DFT results

[HSE06] BeSiB2N4 in #82: net moment = 0.0 μB per atom
[r2SCAN] calcium gallate in #33: density = 4.44 g/cm³, energy above competing phases = -2 meV/atom, cohesive energy = 5.19 eV/atom
[r2SCAN] TaGa3 in #139: net moment = 0.0 μB per atom
[r2SCAN+rVV10] BaAgP in #194: volume = 26 Å³ per atom [experimental value: volume 25.76 Å³/atom (diffraction)]
[r2SCAN] Na10TaGaP6 in #4: density = 2.84 g/cm³, energy above competing phases = -4 meV/atom, cohesive energy = 2.93 eV/atom
[r2SCAN] Nb10Mo2C11 in #8: energy of formation = -0.5 eV per atom
[r2SCAN] Nb4Co4GaGe3 in P-43m: mean energy of a set of vacancies = 2.13 eV
[r2SCAN+rVV10] TlInS2 in C2/c: net moment = 0.0 μB per atom
[r2SCAN+rVV10] K2VSbSe2S3 in #6: calculated band gap = 1.5 eV
[HSE06] ZrTiNi2Ge2 in P-4m2: calculated least direct gap = 0.81 eV, calculated band gap with spin-orbit coupling = 0.80 eV
[r2SCAN] zirconium(IV) nitride in #176, He_i: binding energy of one added He atom = -0.06 eV, volume that one added He atom takes up = 1.0 Å³, change of the cell's net moment with one He atom added = 0.00 μB
[r2SCAN+rVV10] LiIn2Al2As3Se2 in #119: net moment = 0.0 μB per atom
[r2SCAN] AgPN2 in #119: energy of formation = 0.0 eV per atom
[r2SCAN] InSn2S4 in Cmmm, neutral In vacancy, In-rich: defect formation energy = 3.2 eV
[r2SCAN+rVV10] SrGe2 in Pnma: density = 4.85 g/cm³, energy above competing phases = 24 meV/atom, cohesive energy = 3.93 eV/atom
[r2SCAN+U] perovskite InCrO3: net moment = 0.0 μB per atom